Task: estimate the r2SCAN meta-GGA result for Lu2ScZrP4 [P2/m].
Answer: bulk resistivity at room temperature 16.0 micro-ohm cm

Task: estimate the HSE06 hybrid DFT result for cubic calcium tin oxide.
Answer: calculated direct gap Eg,dir 4.568 eV

Task: estimate the SevenNet-0 (machine-learned potential) result for CdSiF6 [R-3] (+1% biaxial strain in the (10-10) plane).
Answer: lowest zone-center optical phonon frequency (negative if imaginary) 92.43 1/cm

Task: estimate the optPBE-vdW result for Zr4PdAu [Cmmm].
Answer: cell volume per atom 20.9 A^3/atom

Task: estimate the EAM (force field) result for PtCuAl6 [P4/mmm].
Answer: C44 58.62 GPa, Poisson's ratio (Voigt–Reuss–Hill average) 0.301, longitudinal wave velocity of the polycrystalline aggregate 5.330 km/s, shear sound speed (polycrystalline) 2.843 km/s and Debye characteristic temperature from elastic data 381.5 K

In experiments on As2O3 (senarmontite type, Fd-3m) at ambient pressure, the static permittivity is 3.3.
Q: What does r2SCAN meta-GGA give for diarsenic trioxide [P31c] (at 10 GPa) (remark: doubtful: two programs disagree under PBEsol)?
A: The static dielectric constant is 13.5.

Task: estimate the PBEsol+U result for Cd2PbO4 [C2/m] (remark: doubtful: the gap is so narrow that the bands may be inverted).
Answer: hole effective mass (harmonic mean over directions) 1.172 m0

Task: estimate the r2SCAN meta-GGA result for Ru4NiAu [P4/mmm].
Answer: D(E) averaged from about 0.2 eV below to about 0.2 eV above EF 1.036 states/eV per atom, spin polarisation near the Fermi level -9.78 % and maximum site-projected spin moment 0.636 μB

Task: estimate the PET-OMat-S (machine-learned potential) result for Al4AsSb3 [P3m1] (remark: without LO-TO splitting).
Answer: top zone-centre optical mode 345 1/cm

Task: estimate the DFT (PBEsol) result for copper [Fm-3m] (+2% uniaxial strain along [001], other dimensions held).
Answer: in-plane ρ0 × λ (⊥ c) 6.612 10⁻¹⁶ Ω m², c-axis resistivity–mean free path product 6.564 10⁻¹⁶ Ω m², strain energy per atom 2.759 meV atom⁻¹ and stress along the uniaxial loading direction (positive for tension) 3.876 GPa

Q: What does r2SCAN meta-GGA give for MgTiN2 [R-3m] (on the lattice of MgZrN2)?
A: The average nearest-neighbour interatomic distance is 2.217 Å and the avg. NN distance at the Ti site (6 neighbors) is 2.175 Å.

Measurements on BaSi2 (Pnma) find a formation enthalpy of -140 kJ/mol (powder, Knudsen effusion vapour pressures).
Q: What does TPSS give for trigonal barium disilicide [P-3m1]?
A: The heat of formation is -0.41 eV per atom.

Measurements on Al (Fm-3m) find a volume of 16.60 Å³/atom (diffraction).
Q: What does r2SCAN+rVV10 give for aluminum [P6/mmm]?
A: The cell volume per atom is 16.4 A^3/atom.

Task: estimate the DFT-LDA result for Y2AsN [P4/mmm] (at 10 GPa).
Answer: lowest zone-center optical phonon frequency (negative if imaginary) -127.5 1/cm

Task: estimate the DFT-LDA result for In4PAsSb2 [R3m].
Answer: cell volume per atom 29.9 A^3/atom

Task: estimate the DFT (PBEsol) result for YScAu4 [C2/m].
Answer: D(E) averaged from about 0.2 eV below to about 0.2 eV above EF 0.360 states/eV per atom, Hill shear modulus 49.55 GPa, E_Hill 131.4 GPa, Poisson's ratio (Voigt–Reuss–Hill average) 0.325, longitudinal wave velocity of the polycrystalline aggregate 3.780 km/s and shear sound speed (polycrystalline) 1.923 km/s